{"formula": "CoNi3Al4", "sg": "R-3m", "case": "under biaxial strain of +3% in the (0001) plane", "xc": "PBE", "mean atomic volume [Å3/atom]": 12.6}
{"formula": "Al3P2N", "sg": "Cmc2_1", "xc": "PET-OMAD-S (machine-learned potential)", "mean atomic volume [Å3/atom]": 16.3}
{"formula": "ZnSiN2", "sg": "P3m1", "case": "under biaxial strain of +2.4% in the (0001) plane", "xc": "PBE+D3", "mean atomic volume [Å3/atom]": 11.0}
{"formula": "HfO2", "sg": "P3_121", "xc": "PET-MAD-S 1.6 (machine-learned potential)", "mean atomic volume [Å3/atom]": 21.6, "observed": "HfO2 (P21/c): volume = 11.53 Å³/atom (diffraction)"}
{"formula": "InAl3O6", "sg": "R32", "case": "under biaxial strain of -1% in the (0001) plane", "xc": "PET-OMAD-S+D3(BJ) (machine-learned potential)", "mean atomic volume [Å3/atom]": 9.3}
{"formula": "hcp Ni", "sg": "P6_3/mmc", "xc": "WC", "mean atomic volume [Å3/atom]": 10.5, "observed": "Ni (Fm-3m): volume = 10.94 Å³/atom (293 K, diffraction)"}
{"formula": "NbW", "sg": "Pm-3m", "xc": "PBE", "mean atomic volume [Å3/atom]": 16.9}
{"formula": "Ti4Pt3NiSi8", "sg": "Pm", "case": "-1% uniaxial strain along [001]", "xc": "PET-OMat-S (machine-learned potential)", "mean atomic volume [Å3/atom]": 15.3}
{"formula": "HgZnTe2", "sg": "P3m1", "xc": "PET-OMat-S+D3(BJ) (machine-learned potential)", "mean atomic volume [Å3/atom]": 31.6}
{"formula": "In4GaAl2P7", "sg": "R3m", "case": "at 1 GPa", "xc": "PBE", "mean atomic volume [Å3/atom]": 24.0}
{"formula": "Co2FeAl", "sg": "Fm-3m", "xc": "PBEsol", "mean atomic volume [Å3/atom]": 11.2}
{"formula": "NbCrSi", "sg": "P-62m", "case": "-0.8% uniaxial strain along [11-20]", "xc": "PBE", "mean atomic volume [Å3/atom]": 14.0}
{"formula": "Ni3Sn2Sb2", "sg": "Cm", "case": "+2% biaxial strain in the (001) plane", "xc": "SevenNet-0 (machine-learned potential)", "mean atomic volume [Å3/atom]": 18.7}
{"formula": "2H-WTe2", "sg": "P63/mmc", "case": "+0.75% biaxial strain in the (0001) plane", "xc": "rev-vdW-DF2", "mean atomic volume [Å3/atom]": 25.8}
{"formula": "CrNiTe2", "sg": "P-3m1", "case": "uniaxially strained by +1.5% along [11-20]", "xc": "SevenNet-0 (machine-learned potential)", "mean atomic volume [Å3/atom]": 20.3}
{"formula": "CoNiSi2", "sg": "Pmm2", "xc": "LDA", "mean atomic volume [Å3/atom]": 10.8}
{"formula": "Heusler LuCu2In", "sg": "Fm-3m", "xc": "PBEsol", "mean atomic volume [Å3/atom]": 16.8, "observed": "volume = 17.24 Å³/atom (diffraction)"}
{"formula": "Co3Ni3Sb2", "sg": "P4mm", "xc": "PET-OMat-S (machine-learned potential)", "mean atomic volume [Å3/atom]": 12.7}
{"formula": "W", "sg": "Im-3m", "xc": "GFN1-xTB (tight binding)", "mean atomic volume [Å3/atom]": 17.1, "observed": "volume = 15.85 Å³/atom (298 K, diffraction)"}
{"formula": "MgLu2S4 thiospinel", "case": "under biaxial strain of +1.2% in the (001) plane", "xc": "PET-OMat-S (machine-learned potential)", "mean atomic volume [Å3/atom]": 23.9, "observed": "unstrained MgLu2S4 (Fd-3m): volume = 23.44 Å³/atom (diffraction)"}
{"formula": "K2SbNbO6", "sg": "P4/mmm", "xc": "PBEsol", "mean atomic volume [Å3/atom]": 12.6}
{"formula": "NaLiTaNbO6", "sg": "R3", "xc": "LDA", "mean atomic volume [Å3/atom]": 10.9}
{"formula": "Sr2Ca2Bi2O", "sg": "Imm2", "xc": "PBEsol", "mean atomic volume [Å3/atom]": 28.6}
{"formula": "B2AsN", "sg": "R3m", "xc": "SevenNet-l3i5 (machine-learned potential)", "mean atomic volume [Å3/atom]": 9.6}
{"formula": "NaInF4", "sg": "R-3m", "xc": "PBE", "mean atomic volume [Å3/atom]": 13.6}
{"formula": "SiO2", "sg": "Ima2", "xc": "MACE-MPA-0 (machine-learned potential)", "mean atomic volume [Å3/atom]": 18.6, "observed": "SiO2 (P3121): volume = 12.58 Å³/atom (diffraction)"}
{"formula": "MgCdTe2", "sg": "P-4m2", "xc": "PBEsol", "mean atomic volume [Å3/atom]": 33.8}
{"formula": "argutite (GeO2)", "xc": "WC", "mean atomic volume [Å3/atom]": 9.7, "observed": "volume = 9.21 Å³/atom (diffraction)"}
{"formula": "Al4P2AsSb", "sg": "P-42m", "xc": "GFN1-xTB (tight binding)", "mean atomic volume [Å3/atom]": 22.2}
{"formula": "HfZr3S8", "sg": "P-43m", "xc": "LDA", "mean atomic volume [Å3/atom]": 19.6}
{"formula": "Pb2ZrTiO6", "sg": "P4mm", "case": "uniaxially strained by +2% along [100]", "xc": "PBE", "mean atomic volume [Å3/atom]": 14.2}
{"formula": "CuBiCl4", "sg": "C2/m", "xc": "SevenNet-l3i5+D3(BJ) (machine-learned potential)", "mean atomic volume [Å3/atom]": 25.2}